DFT results

| Crystal | Symmetry | Functional | V/N [Å3/atom] | measured |
|---|---|---|---|---|
| Ca3S2F2 | R-3m | r2SCAN | 19 | - |
| Ni2Th2CmN5 | Immm | r2SCAN | 13 | - |
| PaTe2 | P-3m1 | r2SCAN+D4 | 38 | - |
| WB3 | C2/m | r2SCAN | 9 | - |
| SmPd4In3 | Im-3m | r2SCAN | 19 | - |
| L21 YPd2In | - | r2SCAN | 19 | - |
| Ca3Sn4Se7 | I4/mmm | r2SCAN+rVV10 | 27 | - |
| NiBe4Al | R3m | r2SCAN | 10 | - |
| Sc6Pt8F3 | Pm-3m | r2SCAN+rVV10 | 43 | - |
| CePdP | P6_3/mmc | r2SCAN+rVV10 | 20 | - |
| NaSnF3 | R-3 | r2SCAN+rVV10 | 18 | - |
| rutile chromium dioxide | - | r2SCAN | 9 | volume = 9.50 Å³/atom (diffraction) |
| Hf9Pb4C6 | R-3m | r2SCAN+rVV10 | 17 | - |
| LaPdIn | P-62m | r2SCAN | 24 | - |
| ZrTiPd2 | Pmmn | r2SCAN | 17 | - |
| Cs6S11 | P1 | r2SCAN+rVV10 | 33 | - |